With DFT (PBEsol), we obtain for AuScHg2 [Fm-3m] an energy of formation of -0.74 eV per atom. Calculations on LiNa2CuSe2 [P-6m2] (-0.5% biaxial strain in the (0001) plane) with PBEsol0 yield a theoretical band gap of 2.16 eV. With r2SCAN meta-GGA, we obtain for Ga3P2Sb [P3m1] an elastic constant C33 of 157.8 GPa, an elastic constant C44 of 40.25 GPa, a Poisson's ratio (Hill average) of 0.242, a Vickers hardness (empirical estimate) of 6.961 GPa, a longitudinal speed of sound in a polycrystal of 5.362 km/s and a transverse speed of sound in a polycrystal of 3.130 km/s. With GLLB-SC, we obtain for boron nitride [P-6m2] a theoretical smallest direct gap of 7.540 eV. As measured, BN (hexagonal (layered), P63/mmc) has a smallest direct gap of 6.42 eV (film, 300 K, photocurrent excitation spectroscopy). Calculations on omega-Zr [P6/mmm] with DFT (PBEsol) yield an elastic constant C13 of 51.48 GPa, an elastic constant C33 of 204.8 GPa, an elastic constant C44 of 29.81 GPa, a Poisson's ratio (Hill average) of 0.316, a longitudinal speed of sound in a polycrystal of 4.865 km/s and a transverse speed of sound in a polycrystal of 2.526 km/s. As measured, Zr (P6/mmm) has a Poisson's ratio of 0.311 (ultrasonic velocities), a longitudinal speed of sound of 4.996 km/s (polycrystal, ultrasonic interferometry at about 7-11 GPa) and a transverse speed of sound of 2.616 km/s (polycrystal, ultrasonic interferometry at about 7-11 GPa). With DFT (PBE), we obtain for TaSbO5 [Pm] a hole mass (harmonic mean over directions) of 2.037 m_e. With PET-OMat-S (machine-learned potential), we obtain for ferric oxide [R-3c] a volume of 10.6 Å³ per atom. Measurements on it find a volume of 10.06 Å³/atom (diffraction). With DFT (PBE), we obtain for MnFeAlSb [P21] (ε_[001] = -1.5%, uniaxial) a density of states within about 0.2 eV of the Fermi level of 0.777 states/eV per atom, a spin polarisation near the Fermi level of -57.87 %, a largest spin moment on one atom of 2.333 μB, an energy relative to the unstrained cell of 1.728 meV/atom and a uniaxial stress, positive in tension of -2.490 GPa. With PET-OMAD-S (machine-learned potential), we obtain for PVO4 [I41/a] a shear modulus (Hill average) of 70.15 GPa, a Young's modulus (Hill average) of 188.5 GPa, an elastic constant C11 of 373.1 GPa, an elastic constant C12 of 141.5 GPa, an elastic constant C13 of 136.1 GPa and an elastic constant C33 of 263.3 GPa. With optB88-vdW, we obtain for lithium thiogallate [R3m] a theoretical band gap of 0.63 eV. Experimentally, LiGaS2 (Pna21) has a band gap of 4.15 eV. Calculations on RuNiGe4 [R-3m] with MACE-MPA-0 (machine-learned potential) yield an energy of formation of -0.13 eV per atom. Calculations on tetragonal tungsten trioxide [P4/ncc] (pressurized to 4 GPa) with DFT (PBEsol) yield a volume of 12.9 Å³ per atom. Experiment gives WO3 (P4/ncc) at ambient pressure a volume of 13.74 Å³/atom (diffraction). With r2SCAN meta-GGA, we obtain for ZrTa2C3 [P-3m1] (ε_[0001] = +2.4%, uniaxial) a lowest optical phonon at the zone centre (negative if imaginary) of 88.65 cm⁻¹. Calculations on AuBSe2 [P3m1] with DFT (PBE) yield a theoretical band gap of 0.00 eV. Calculations on PbAsO3 [Fm-3m] with DFT (PBEsol) yield a density of 8.860 g/cm³, a mean distance to the nearest neighbour of 2.081 Å, a lattice constant a of 7.910 Å and a mean distance from the As site to its 6 nearest neighbours of 1.978 Å. Calculations on KMgYN2 [P-4m2] (pressurized to 3 GPa) with DFT-LDA yield a volume of 19.3 Å³ per atom. Calculations on PdCo3 [Fm-3m] with DFT (PBEsol) yield a volume of 11.8 Å³ per atom. Calculations on LiAgCO3 [P1] (P1 ordered phase, 67% dissimilar pairs) with MACE-MPA-0 (machine-learned potential) (remark: doubtful: it relaxed to a cell whose proportions differ from the given one's by over 8%) yield a bulk modulus of 31 GPa. With MACE-MPA-0 (machine-learned potential), we obtain for GaAl2BSb4 [Pmm2] a shear modulus (Hill average) of 23.80 GPa, a Young's modulus (Hill average) of 62.75 GPa, a Poisson's ratio (Hill average) of 0.318, a Vickers hardness (empirical estimate) of 3.595 GPa, a longitudinal speed of sound in a polycrystal of 4.301 km/s and a transverse speed of sound in a polycrystal of 2.222 km/s. With DFT-LDA, we obtain for PtBrCl [Cc] (ε_biax = +1% in the (010) plane) a mean electron mass of 0.58 electron masses. With DFT-LDA, we obtain for Ag3Cu3Sn2 [Pmm2] (ε_biax = -1% in the (001) plane) a volume of 15.5 Å³ per atom. Calculations on Co2HfSi2 [I4/mmm] (ε_biax = +2.4% in the (001) plane) with TPSS yield a density of states within about 0.2 eV of the Fermi level of 0.599 states/eV per atom. Calculations on orthorhombic MgGeN2 [Pna21] (-2.25% biaxial strain in the (001) plane) with PBEsol+D3 yield a volume of 11.5 Å³ per atom. Calculations on Ta3NbO10 [Pm] (ε_biax = -2.4% in the (001) plane) with PBE0@PBE yield a theoretical band gap of 4.74 eV. Calculations on Ru2NiAl3 [Pmmm] (ε_[100] = +2.25%, uniaxial) with r2SCAN+rVV10 yield a volume of 12.8 Å³ per atom. Calculations on SrCaSn2O6 [P4/mmm] with DFT-LDA (remark: doubtful: it includes the strain energy of another functional's geometry) yield an energy of formation of -2.55 eV per atom. Calculations on Ca2FeMoSb4 [P-4m2] (at 6 GPa) with revPBE yield a density of states within about 0.2 eV of the Fermi level of 0.502 states/eV per atom, a spin polarisation near the Fermi level of -9.50 % and a largest spin moment on one atom of 2.268 μB. With DFT (PBE), we obtain for TaVSe5 [Pm] a lattice constant a of 4.957 Å, a lattice constant b of 4.710 Å, a lattice constant c of 8.163 Å, a density of 5.521 g/cm³, a mean distance to the nearest neighbour of 2.465 Å and a β of the conventional cell of 98.58 °. With SevenNet-0+D3(BJ) (machine-learned potential), we obtain for Sc2H3Br3 [R32] a shear modulus (Hill average) of 25.50 GPa, a Young's modulus (Hill average) of 68.60 GPa and a Poisson's ratio (Hill average) of 0.345. With SevenNet-l3i5+D3(BJ) (machine-learned potential), we obtain for Ba2ZrHfO6 [P4/mmm] a lowest optical phonon at the zone centre (negative if imaginary) of 80.22 cm⁻¹. With r2SCAN meta-GGA, we obtain for B2NP [P3m1] a lowest optical phonon at the zone centre (negative if imaginary) of 286.4 cm⁻¹. Calculations on SnO [Pmn21] (+1.5% shear strain between [001] and [100]) with PBE+D3(BJ) (remark: without LO-TO splitting) yield a top optical phonon of 463 cm⁻¹.